LaCuSe2 (P21/c): theory against experiment

### Density
| source | value | notes |
|---|---|---|
| GGA-PBE | 6.35 g/cm³ | calculated |
| HSEsol | 6.62 g/cm³ | calculated |
| r²SCAN | 6.4 g/cm³ | calculated |
| r2SCAN+rVV10 | 6.52 g/cm³ | calculated |
| r2SCAN+D4 | 6.49 g/cm³ | calculated |
| measured | 6.65 g/cm³ | monoclinic, X-ray |

### Volume
| source | value | notes |
|---|---|---|
| r2SCAN+D4 | 23.05 Å³/atom | calculated |
| HSEsol | 22.59 Å³/atom | calculated |
| GGA-PBE | 23.57 Å³/atom | calculated |
| r2SCAN+rVV10 | 22.95 Å³/atom | calculated |
| r²SCAN | 23.37 Å³/atom | calculated |
| measured | 23.06 Å³/atom | diffraction |